27H-SiC (P3m1), +0.5% (0001) biaxial strain
functional: Tersoff (force field)
atomic volume: 9.9 Å³/atom
expt.: unstrained SiC (R3m): volume 10.36 Å³/atom (diffraction)

C9H10As2 (P21)
functional: HSE06+D3
atomic volume: 11.9 Å³/atom

cesium indium chloride Cs2InCl5 (P4/mmm)
functional: HSE06
atomic volume: 37.3 Å³/atom

copper tin telluride Cu2SnTe3 (Cc), ordered, space group Cc
functional: PET-OMat-S (machine-learned potential)
atomic volume: 29.4 Å³/atom

Sc3TlO (Pm-3m)
functional: MS1
atomic volume: 17.8 Å³/atom

chromium silicide Cr3Si (Fm-3m)
functional: optB86b-vdW
atomic volume: 11.4 Å³/atom
expt.: Cr3Si (Pm-3n): volume 11.81 Å³/atom (diffraction)

Pd3Cu2In2 (R-3m), +1% biaxial strain in the (0001) plane
functional: SevenNet-0 (machine-learned potential)
atomic volume: 16.7 Å³/atom

Ga3InBP5 (R3m), -0.75% (11-20) biaxial strain
functional: PBEsol
atomic volume: 19.2 Å³/atom